Computed values

According to DFT (r2SCAN), Ir3RbO6 (No. 12) has a D(E) averaged from about 0.2 eV below to about 0.2 eV above E_F of 0.717 states/eV per atom.

At the GAM level, SnHgCu2S4 (No. 121) (under uniaxial strain of -1.5% in the [100] direction) (remark: doubtful: so small a gap may close between the k-points) shows a calculated band gap E_g of 0.06 eV. In the lab, unstrained SnHgCu2S4 (I-42m) shows a band gap of 0.9 eV (powder, diffuse reflectance).

At the hybrid DFT (HSE06) level, Al4CO4 (No. 36) (biaxially strained by -1% in the (001) plane) shows a calculated band gap E_g of 5.22 eV.

According to r2SCAN+D3(BJ), Ag2SbGaTe4 (C2) (remark: doubtful: it includes the strain energy of another functional's geometry) has an enthalpy of formation of -0.09 eV per atom.